r²SCAN+U predicts that ZrV₃O₉ in Cc (remark: the magnetic order is undecided) has a largest local moment of 0.58 μ_B, a magnetization of 0.053 T and an energy of the lowest non-ferromagnetic order relative to the ferromagnetic state of 0.0 meV per magnetic atom.
DFT (r2SCAN) gives Fe₅Pt₃ in Cmmm a largest local moment of 3.22 μ_B, a magnetization of 1.77 T, a spin polarization ratio at the Fermi energy (absolute value) of 54 % and an energy of the lowest non-ferromagnetic order relative to the ferromagnetic state of 90.8 meV per magnetic atom.
r²SCAN+U predicts that CrMoF₆ in R3̄ has a largest local moment of 2.38 μ_B, a magnetization of 0.00 T and an energy of the lowest non-ferromagnetic order relative to the ferromagnetic state of -8 meV per magnetic atom.
hybrid DFT (HSE06) predicts that Ni5O6 in C2/m has a largest local moment of 1.67 μ_B, a magnetization of 0.00 T and an energy of the lowest non-ferromagnetic order relative to the ferromagnetic state of -56 meV per magnetic atom.
DFT (r2SCAN) predicts that Al2IrO6 in Pnnm has a largest local moment of 1.03 μ_B, a magnetization of 0.00 T and an energy of the lowest non-ferromagnetic order relative to the ferromagnetic state of -87 meV per magnetic atom.
DFT (r2SCAN) predicts that Rb₈Co₃O₈ in I4̄ (remark: the magnetic order is undecided) has a largest local moment of 2.62 μ_B, a magnetization of 0.32 T and an energy of the lowest non-ferromagnetic order relative to the ferromagnetic state of 0.0 meV per magnetic atom.
r²SCAN+U gives RbFeSi2O6 in C2/c a largest local moment of 4.04 μ_B, a magnetization of 0.00 T and an energy of the lowest non-ferromagnetic order relative to the ferromagnetic state of -24 meV per magnetic atom.
As measured, KRuO4 (I41/a) has an ordered moment of 0.57 μB (for Ru, 3.5 K, neutron powder diffraction). hybrid DFT (HSE06) predicts that scheelite-type KRuO₄ has a largest local moment of 0.38 μ_B, a magnetization of 0.00 T and an energy of the lowest non-ferromagnetic order relative to the ferromagnetic state of -5 meV per magnetic atom.
hybrid DFT (HSE06) gives Mn₂FeTaO₆ in R3 a largest local moment of 4.18 μ_B, a magnetization of 0.00 T and an energy of the lowest non-ferromagnetic order relative to the ferromagnetic state of -63 meV per magnetic atom.
hybrid DFT (HSE06) gives K₂MnGe₃O₈ in R3m a largest local moment of 4.06 μ_B, a magnetization of 0.00 T and an energy of the lowest non-ferromagnetic order relative to the ferromagnetic state of -3 meV per magnetic atom.
DFT (r2SCAN) gives Tc₂Fe₄Ga₂C in P4/mmm a largest local moment of 2.85 μ_B, a magnetization of 1.27 T, a spin polarization ratio at the Fermi energy (absolute value) of 55 % and an energy of the lowest non-ferromagnetic order relative to the ferromagnetic state of 38 meV per magnetic atom.
r²SCAN+U gives Mn₇(PO₄)₆ in P1̄ (remark: the magnetic order is undecided) a largest local moment of 4.32 μ_B, a magnetization of 0.57 T and an energy of the lowest non-ferromagnetic order relative to the ferromagnetic state of -1 meV per magnetic atom.
DFT (r2SCAN) predicts that YZrCo₆B₄ in Pmmm (remark: the magnetic order is undecided) has a largest local moment of 0.60 μ_B, a magnetization of 0.02 T and a spin polarization ratio at the Fermi energy (absolute value) of 15 %.
r²SCAN+D4 predicts that MoBrCl3 in C2/m (remark: the magnetic order is undecided) has a largest local moment of 0.64 μ_B, a magnetization of 0.09 T and an energy of the lowest non-ferromagnetic order relative to the ferromagnetic state of 0.0 meV per magnetic atom.
DFT (r2SCAN) predicts that NdMgNi₄H₇ in F4̄3m (remark: 4f moments left out; the magnetic order is undecided) has a largest local moment of 0.24 μ_B, a magnetization of 0.11 T, a spin polarization ratio at the Fermi energy (absolute value) of 11 % and an energy of the lowest non-ferromagnetic order relative to the ferromagnetic state of -1.3 meV per magnetic atom.
DFT (r2SCAN) gives Nb₂FeAl₃ in P6₃/mmc a largest local moment of 2.32 μ_B, a magnetization of 0.00 T, a spin polarization ratio at the Fermi energy (absolute value) of 0.00 % and an energy of the lowest non-ferromagnetic order relative to the ferromagnetic state of -79 meV per magnetic atom.
DFT (r2SCAN) gives Mn₅Co₃ in P4/mmm a largest local moment of 3.39 μ_B, a magnetization of 0.49 T, a spin polarization ratio at the Fermi energy (absolute value) of 68 % and an energy of the lowest non-ferromagnetic order relative to the ferromagnetic state of -138 meV per magnetic atom.
In the lab, Mn2FeSbO6 (ilmenite-type, Fe/Sb disordered, R-3) shows a saturation moment per atom of 0.435 μB (ceramic, 10 K, SQUID magnetometry). DFT (r2SCAN) predicts that double perovskite Mn₂FeSbO₆ has a largest local moment of 4.10 μ_B, a magnetization of 0.54 T and an energy of the lowest non-ferromagnetic order relative to the ferromagnetic state of -78 meV per magnetic atom.
r²SCAN+U gives CuV₅O₁₂ in C2 a largest local moment of 1.43 μ_B, a magnetization of 0.10 T and an energy of the lowest non-ferromagnetic order relative to the ferromagnetic state of 2 meV per magnetic atom.
r²SCAN+U predicts that rhodonite (MnSiO₃) (remark: the magnetic order is undecided) has a largest local moment of 4.26 μ_B, a magnetization of 0.20 T and an energy of the lowest non-ferromagnetic order relative to the ferromagnetic state of -6 meV per magnetic atom.
DFT (r2SCAN) gives V₄Zn₅ in I4/mmm a largest local moment of 0.83 μ_B, a magnetization of 0.00 T, a spin polarization ratio at the Fermi energy (absolute value) of 0.00 % and an energy of the lowest non-ferromagnetic order relative to the ferromagnetic state of -5 meV per magnetic atom.
DFT (r2SCAN) predicts that Fe₃CoB₄ in Pm has a largest local moment of 2.12 μ_B, a magnetization of 0.00 T, a spin polarization ratio at the Fermi energy (absolute value) of 0.00 % and an energy of the lowest non-ferromagnetic order relative to the ferromagnetic state of -44 meV per magnetic atom.
r²SCAN+U predicts that AgCu₂F₆ in C2/m has a largest local moment of 0.79 μ_B, a magnetization of 0.00 T and an energy of the lowest non-ferromagnetic order relative to the ferromagnetic state of -22 meV per magnetic atom.
DFT (r2SCAN) predicts that ReCoBe in Imma has a largest local moment of 0.96 μ_B, a magnetization of 0.33 T, a spin polarization ratio at the Fermi energy (absolute value) of 54 % and an energy of the lowest non-ferromagnetic order relative to the ferromagnetic state of 5 meV per magnetic atom.